Calculated properties

According to WC, the (001) surface of TaNb2Al9 (Immm) (17.2 Å film) (remark: doubtful: it includes the strain energy of another functional's geometry) has a surface energy of 2.19 J/m2.

According to DFT-PBE, the (110) surface of TiMoCoAu (P4mm) (6.7 Å film) has an electron work function of 4.48 eV.

According to DFT (LDA), LaGa6 (P4/nbm) (remark: doubtful) has a density of electronic states g(E) within roughly 0.4 eV on either side of the Fermi level of 0.147 states/eV per atom.

At the DFT-PBE level, a (11-20)-oriented surface of Ga₂AlPAs₂ (P3m1) (slab thickness = 6.0 Å) shows an average nearest-neighbor distance of 2.417 Å, a height difference between the highest and lowest nuclei in the film of 4.572 Å and a shortest interatomic distance d_min of 2.338 Å.

According to DFT-HSE06, a neutral missing N atom (site 3 of 4) in α-germanium nitride (28-atom host supercell) (remark: doubtful: the run may have ended in a false, metastable or unconverged electronic or spin state) has a computed widest band gap in the vicinity of the Fermi level of 1.395 eV, a computed gap between the highest occupied and lowest unoccupied levels of 0.000 eV, a total magnetization of the cell of 0.000 μ_B and a highest spin magnetic moment among all atomic sites of 0.000 μ_B.

According to DFT-r2SCAN, a (11-20)-oriented surface of ordered MnSe₀.₅Te₀.₅ (R3m) (slab thickness = 8.5 Å) (remark: not the ground state) has an E_vac − E_VBM of 4.80 eV.

At the HSE06@PBE level, a (110)-oriented surface of zinc-blende indium phosphide (slab thickness = 4.2 Å) shows a conduction band minimum below the vacuum level of 3.35 eV. Experiment gives the (110) surface of InP (F-43m) an electron affinity of 4.4 eV ((110) face, derived from the photoelectric threshold).

At the DFT-r2SCAN level, Cu₃SbSe₄ (Fmm2) shows a computed E_gap of 0.00 eV. In experiments on Cu3SbSe4 (I-42m), the band gap is 0.31 eV (300 K, reported gaps scatter widely, probably defects, absorption).

At the rigid-ion Morse (force field) level, SnGeSi₆O₁₆ (C2/m) shows a mean atomic volume of 8.9 Å3/atom.

According to RPBE, a neutral H interstitial defect in willemite-II silicon nitride (Si-rich limit, 28-atom supercell) (remark: doubtful: it includes the strain energy of another functional's geometry) has a formation energy of 3.55 eV.

At the DFT-r2SCAN level, a (010)-oriented surface of BaSnS₂ (P2₁/c) (slab thickness = 18.0 Å) shows an E_vac − E_VBM of 3.80 eV.

According to MACE-MPA-0 (machine-learned potential), Fe₆CoNiB₈ (Pm) has a G_VRH of 140.3 GPa, an isotropic Young's modulus in the Voigt–Reuss–Hill (VRH) scheme of 354.6 GPa, a highest Γ-point phonon frequency of the simulation cell of 704.5 1/cm and a formation energy referenced to the Pmn21 phases of Fe₃NiB₄ and Fe₃CoB₄ of 0.500 meV per atom.

According to HSE06@PBE, a (11-20)-oriented film of InGaAlAs₃ (ca. 8 Å thick, in the ordered crystal's own setting) has a computed direct gap E_g,dir of 2.007 eV.

According to DFT (LDA), a (001) film of MoPt (about 10 Å thick ({10-10} on the underlying hexagonal axes), with Ir for the outermost Pt) has an electron work function of 5.37 eV.

At the PBE+D3(BJ) level, a two-dimensional crystal of SnSSe (Cm) (1L nanosheet) (remark: doubtful) shows an electron effective mass m* of 0.35 m0.

At the DFT-PBE level, ordered Cs₀.₆K₀.₄Cl (P4/mmm) shows a computed direct gap E_g,dir of 4.940 eV.

At the PBE+rVV10L level, a two-dimensional crystal of GeP (germanium phosphide) (C2/m) (N = 2 layers) (remark: doubtful: the k-mesh, or the interpolation on it, may be too coarse) shows a conduction band minimum below the vacuum level of 4.38 eV.

According to HSE06@PBE, AlInPO₅ (P1) has a computed E_gap of 4.11 eV.

At the HSE06@PBE level, W2SSe3 (P2/m) shows a computed E_gap of 1.24 eV.

According to DFT-PBE, a (100)-oriented surface of rutile titanium dioxide (P4₂/mnm) (slab thickness = 9.2 Å) has a conduction band minimum below the vacuum level of 5.20 eV. In the lab, TiO2 (rutile, P42/mnm) shows an electron affinity of 3.9 eV (approximate).

At the DFT-r2SCAN level, C substituting for N (site 1 of 2) in Ga5N2P2As (Cm) (1 in 6) shows a density of electronic states g(E) within roughly 0.4 eV on either side of the Fermi level of 0.082 states/eV per atom.

At the DFT-PBE level, Na₂InPb (P6₃/mmc) shows a lattice parameter along the a axis of 5.373 Å, a lattice constant c of 10.09 Å, a density of 4.847 g/cm3, an average nearest-neighbor distance of 3.215 Å and an average distance from In to its 3 nearest neighbors of 3.102 Å.

At the DFT-r2SCAN level, a (010)-oriented surface of Li₂PdO₂ (Immm) (slab thickness = 5.7 Å) shows a surface energy of 0.75 J/m2.

According to EAM (force field), a (111)-oriented surface of L12 Ni₃Fe (Pm-3m) (slab thickness = 4.1 Å) has a surface energy of 1.74 J/m2.

At the DFT-PBEsol level, a (100)-oriented surface of ordered ReSi₀.₅Ge₀.₅ (P2₁) (slab thickness = 4.9 Å) shows an electron work function of 4.83 eV.

At the PBE+D3(BJ) level, Bi substituting for Mo in MoNbSe4 (P-6m2) (1 in 4) shows a lattice parameter along the a axis of 3.455 Å, a lattice constant c of 12.40 Å, an avg. dopant–NN distance (6 neighbors) of 2.783 Å and a relative change in volume per atom of 4.843 %.

According to SevenNet-0+D3(BJ) (machine-learned potential), a neutral S vacancy (site 2 of 7) in WMo3S7Se (P3m1) (48-atom cell, from the pure elements) has a formation energy of 3.58 eV.

According to PBE+D3(BJ), a (11-20)-oriented surface of Al₂O₃ (alumina) (R-3) (slab thickness = 7.3 Å) has a computed direct gap E_g,dir of 3.551 eV. Experiment gives bulk Al2O3 (α (sapphire), R-3c) a band gap of 8.8 eV.

According to DFT-r2SCAN, a (110)-oriented surface of B2 NiMn (slab thickness = 6.2 Å) has a magnetization M of 2.35 μ_B/atom.

According to AM05, a neutral Li interstitial in NiO (R-3m) (28-atom cell) (remark: doubtful: the moment doesn't fit the electron count, so bands are partly filled on this k-mesh) has a total magnetization of the cell of 0.812 μ_B and a highest spin magnetic moment among all atomic sites of 1.171 μ_B.

At the PBE+D3(BJ) level, a two-dimensional crystal of 1T-hafnium diselenide (P-3m1) (N = 4 layers) shows a cleaving energy of 0.46 J/m2.

At the PBE+D3(BJ) level, BiSbTe₃ (P2/m) shows a lattice parameter along the a axis of 7.496 Å, a unit-cell parameter b of 4.318 Å, a lattice constant c of 10.34 Å, a density of 7.302 g/cm3, an average nearest-neighbor distance of 3.047 Å and a conventional unit-cell parameter β of 104.0 deg.